Computed values

[PBEsol] Hf2CN [R-3m]: calculated bandgap energy = 0.00 eV
[r2SCAN] fluorite-type BaF2, at a pressure of 8 GPa: calculated bandgap energy = 7.78 eV; vs measured: BaF2 (Fm-3m) at ambient pressure: band gap 10.6 eV
[HSE06@PBE] HgAs2O6 [P-31m, No. 162]: calculated bandgap energy = 2.39 eV
[HSEsol] AlBP2 [P3m1]: calculated bandgap energy = 1.00 eV
[GW (G0W0 from PBEsol)] rorisite (CaFCl) [P4/nmm, No. 129], at a pressure of 2 GPa: calculated bandgap energy = 8.79 eV
[optB88-vdW] InGaPSb [P4mm, No. 99]: calculated bandgap energy = 0.00 eV
[PBE0] GaAs: calculated bandgap energy = 2.03 eV; vs measured: band gap 1.42 eV (sphalerite, 298 K)
[r2SCAN] LuAu2 [Fd-3m, No. 227]: calculated bandgap energy = 0.00 eV
[LDA] TlSe-type TlInSe2: calculated bandgap energy = 0.49 eV; vs measured: band gap 1.21 eV (single crystal, indirect)
[rSCAN] CaCd2P2 [P-3m1], +2.4% biaxial strain in the (0001) plane, other dimensions held: calculated bandgap energy = 0.99 eV; vs measured: unstrained CaCd2P2 (P-3m1): band gap 1.58 eV (powder, photoluminescence)
[LDA] CSi3 [P-4m2]: calculated bandgap energy = 0.00 eV
[HSE06] GaBAs2 [P-4m2], +2.4% biaxial strain in the (001) plane: calculated bandgap energy = 1.37 eV
[GW (G0W0 from PBE)] B1 CaSe: calculated bandgap energy = 3.59 eV; vs measured: band gap 3.85 eV (NaCl type, single crystal, 2 K, indirect, X conduction band to Γ valence band)
[PBEsol] B32 NaIn: calculated bandgap energy = 0.00 eV
[PBE0@PBE] AlN: calculated bandgap energy = 6.17 eV; vs measured: band gap 6.2 eV (wurtzite, 298 K)
[MS2] B2AsSb [P-4m2, No. 115], +3% equibiaxial strain in (100), other strain components zero: calculated bandgap energy = 0.92 eV
[PBEsol] marcasite-type FeSe2 [Pnnm], at 2 GPa: calculated bandgap energy = 0.33 eV; vs measured: FeSe2 (Pnnm) at ambient pressure: band gap 0.9 eV
[r2SCAN+D3(BJ)] cubic CaAuBi: calculated bandgap energy = 0.00 eV
[LDA (VWN)] ScNi [Pm-3m, No. 221]: calculated bandgap energy = 0.00 eV
[GW (G0W0 from PBE)] rock-salt SrSe, +3% equibiaxial strain in (001), other strain components zero: calculated bandgap energy = 3.58 eV; vs measured: unstrained SrSe (NaCl type, Fm-3m): band gap 3.81 eV (single crystal, 2 K, indirect, X conduction band to Γ valence band)
[PBE0@PBE] SnHfO4 [Cmmm], on the lattice of SnGeO4: calculated bandgap energy = 5.93 eV
[HSE06] B3 BeS, under uniaxial strain of +1.6% in the [111] direction: calculated bandgap energy = 4.10 eV; vs measured: unstrained BeS (F-43m): band gap 5.5 eV
[AM05] MoP [P-6m2], +1.6% uniaxial strain along [0001]: calculated bandgap energy = 0.00 eV; vs measured: unstrained MoP (P-6m2): band gap 0 eV (a metal, no gap)
[r2SCAN] VTiSi4 [F222], on the lattice of HfTiSi4: calculated bandgap energy = 0.00 eV
[HSE06] c-BP, at a pressure of 6 GPa: calculated bandgap energy = 1.96 eV; vs measured: BP (F-43m) at ambient pressure: band gap 2.0 eV (300 K)
[HSE06@PBE] Rb2PtC2 [P-3m1, No. 164]: calculated bandgap energy = 1.85 eV
[r2SCAN+SOC] SnGe [Pmma]: calculated bandgap energy = 0.00 eV
[LDA] InGa3As4 [P-4m2, No. 115] (remark: doubtful: the gap is so narrow that the bands may be crossed or inverted): calculated bandgap energy = 0.13 eV; vs measured: In0.25Ga0.75As (alloy, F-43m): band gap 1.18 eV (film, strained on GaAs, optical measurement)
[PBEsol] cubic Laves phase YPt2: calculated bandgap energy = 0.00 eV; vs measured: band gap 0 eV (C15, a metal, no gap)
[PBEsol] Hf2Pd [I4/mmm, No. 139], at the lattice parameters of Hf2Au: calculated bandgap energy = 0.00 eV
[GW (G0W0 from PBE)] ScCuS2 [P3m1, No. 156]: calculated bandgap energy = 1.72 eV; vs measured: band gap 2.05 eV (powder, diffuse reflection spectroscopy)
[AM05] Sc2AlC2 [I4/mmm]: calculated bandgap energy = 0.00 eV